Er2Si2O7 (C2/m): theory against experiment

Young's modulus. Calculations give 177.4 GPa with rigid-ion Morse (force field), 177 GPa with r2SCAN meta-GGA, 166 GPa with DFT (PBE) and 139.5 GPa with CHGNet 0.3.0 (machine-learned potential). Measurements give 182 GPa (beta (type C), ceramic, 300 K, nanoindentation).